DFT results

LaAg (Cmcm, No. 63) was studied in DFT (r2SCAN), where its atomic volume equals 28.7 Å³/atom. In experiments on LaAg (Pm-3m), the volume is 26.58 Å³/atom (diffraction).

Mg3B6C8 (P21/c) was studied in DFT (r2SCAN), where its atomic volume equals 9.4 Å³/atom.

TcAs4 (C2/c) was studied in hybrid DFT (HSE06), where its atomic volume equals 19.0 Å³/atom.

CuIn2Si2N5 (C2) was studied in DFT (r2SCAN), where its atomic volume equals 11.8 Å³/atom.

Within r2SCAN+rVV10, antiperovskite Ca3SnO (Pm-3m) is found to have an atomic volume of 22.1 Å³/atom. Experimentally, it has a volume of 22.59 Å³/atom (diffraction).

Within r2SCAN+D4, S (R-3, No. 148) is found to have an atomic volume of 23.6 Å³/atom. As measured, it has a volume of 24.10 Å³/atom (diffraction).

Within DFT (r2SCAN), Zn3TiN2 (Cm, No. 8) (spin polarization neglected) is found to have an atomic volume of 13.2 Å³/atom.

ZnZrN2 (P63mc) was studied in DFT (r2SCAN), where its atomic volume equals 12.3 Å³/atom.